Calculated properties

crystal; space group; case; functional; result; expt.
BaAuSn; P-6m2; -; HSE06; calculated band gap 0.00 eV; -
Sr4N2HBr; R-3m; -; SevenNet-l3i5 (machine-learned potential); "shear modulus (Hill average) 23.88 GPa; Young's modulus (Hill average) 60.61 GPa; elastic constant C11 86.91 GPa; elastic constant C12 35.34 GPa; elastic constant C13 21.39 GPa; elastic constant C33 69.52 GPa"; -
Mn6BGe2; P-62m; +1.5% uniaxial deformation along [11-20]; r2SCAN; net magnetic moment 2.10 μB per atom; -
C16H24Cl2N2O4; P-1; under biaxial strain of +1% in the (001) plane; PET-OMAD-S+D3(BJ) (machine-learned potential); volume 8.4 Å³ per atom; unstrained C16H24Cl2N2O4 (P-1): volume 8.71 Å³/atom (100 K, diffraction)
MoRu3Ge4; R3; -; PET-OMat-S (machine-learned potential); volume 14.9 Å³ per atom; -
MgTiO3 (magnesium metatitanate); R-3; R-3-ordered, unlike-pair fraction 62%; r2SCAN; calculated band gap 3.38 eV; MgTiO3 (geikielite, R-3): band gap 3.7 eV
In4Ga2AlAs7; C2; -1.6% biaxial strain in the (001) plane; HSE06; "calculated smallest direct gap 1.004 eV; energy relative to the unstrained cell 5.017 meV/atom; mean in-plane stress, positive in tension -1.877 GPa"; -
Zr4Cr2IrRh; P4/mmm; -; PBEsol; formation energy -0.35 eV per atom; -
Sr4ZnCdSi4O2S12; P-4; +3% uniaxial deformation along [100]; PBEsol; "energy relative to the unstrained cell 3.809 meV/atom; uniaxial stress, positive in tension 1.839 GPa"; -
LuSbO3; R3m; -; PBEsol+D3(BJ); bulk modulus 81 GPa; -
GeS2 (germanium(IV) sulfide); P2_1/c; using the SiS2 cell parameters; HSE06; calculated smallest direct gap 3.404 eV; -
C40 titanium disilicide; -; under biaxial strain of -2% in the (10-10) plane; r2SCAN; "lattice constant c 6.431 Å; density 4.263 g/cm³; mean distance to the nearest neighbour 2.521 Å; shortest distance from Si to its first shell of neighbours 2.511 Å; longest distance from Si to its first shell of neighbours 2.785 Å; strain normal to the (10-10) plane 0.620 %"; "TiSi2 (P6422): a = 4.69, c = 6.49 Å (film, Bragg-Brentano X-ray diffraction); unstrained TiSi2 (C54, Fddd): density 4.04 g/cm³"